Computed values

## monoclinic ordered PtS0.5Se1.5 [#10]
PBE+D3(BJ) results
cell volume per atom: 19.2 Å³ per atom

## hcp vanadium [#194]
PET-OMat-S (machine-learned potential) results
cell volume per atom: 13.9 Å³ per atom
lab value: V (Im-3m): volume 13.73 Å³/atom (diffraction)

## cubic ZnO (zinc oxide) [#216], +1.5% biaxial strain in the (111) plane
PET-OMat-S (machine-learned potential) results
cell volume per atom: 12.6 Å³ per atom
lab value: unstrained ZnO (P63mc): volume 11.90 Å³/atom (293 K, diffraction)

## trigonal ordered CdS0.75Te0.25 [#156], -3.6% biaxial strain in the (0001) plane
DFT (r2SCAN) results
cell volume per atom: 26.6 Å³ per atom

## orthorhombic ScB3N4 [#44]
rVV10 results
cell volume per atom: 10.0 Å³ per atom

## Y3AlN4 [P-43m]
RPBE results
cell volume per atom: 16.5 Å³ per atom

## Al2AsSb [R3m]
PET-MAD-S 1.6 (machine-learned potential) results
cell volume per atom: 26.1 Å³ per atom

## β-silicon nitride, +1.5% biaxial strain in the (0001) plane
DFT (PBE) results
cell volume per atom: 10.9 Å³ per atom
lab value: unstrained Si3N4 (P63/m): volume 10.39 Å³/atom (150 K, diffraction)

## tetragonal ordered PbS0.5Se0.5 [#123], at 1 GPa
DFT (PBEsol) results
cell volume per atom: 26.6 Å³ per atom

## Ti4SSeTe6 [Pm]
rev-vdW-DF2 results
cell volume per atom: 25.6 Å³ per atom

## Re3B [Cmcm]
AM05 results
cell volume per atom: 12.2 Å³ per atom
lab value: volume 12.21 Å³/atom (diffraction)

## monoclinic Ga4ISe2S [#8]
DFT (PBE) results
remark: doubtful
cell volume per atom: 28.3 Å³ per atom

## PtNiS2 [Pmmm], +1.5% biaxial strain in the (001) plane
DFT (PBEsol) results
cell volume per atom: 17.0 Å³ per atom

## fcc iridium [#225]
DFT (r2SCAN) results
cell volume per atom: 14.3 Å³ per atom
lab value: volume 14.15 Å³/atom (diffraction)

## orthorhombic MgNiF4 [#65]
MACE-MPA-0 (machine-learned potential) results
cell volume per atom: 11.4 Å³ per atom

## orthorhombic Pb2ScNbO6 (lead scandium niobate) [#25]
DFT (PBEsol) results
cell volume per atom: 13.7 Å³ per atom

## rhombohedral Nb4VC5 [#166], -1% biaxial strain in the (11-20) plane
MACE-MPA-0 (machine-learned potential) results
cell volume per atom: 10.8 Å³ per atom

## tetragonal Zr3NbN4 [#139]
MACE-MPA-0 (machine-learned potential) results
cell volume per atom: 11.9 Å³ per atom

## MgZnO2 [Pm]
DFT (PBEsol) results
cell volume per atom: 11.9 Å³ per atom

## wurtzite gallium nitride
DFT (PBEsol) results
cell volume per atom: 11.4 Å³ per atom
lab value: volume 11.52 Å³/atom (diffraction)

## rhombohedral HfNb6N7 [#166]
LAK results
cell volume per atom: 11.4 Å³ per atom

## Sn2Te3S [R-3m]
DFT (r2SCAN) results
cell volume per atom: 31.6 Å³ per atom

## orthorhombic ordered Zr0.5Ti0.5O2 [#65], +1.6% biaxial strain in the (100) plane
DFT (LDA) results
cell volume per atom: 11.5 Å³ per atom

## orthorhombic MnFe2 [#69], -1.6% biaxial strain in the (010) plane
MEAM (force field) results
cell volume per atom: 11.7 Å³ per atom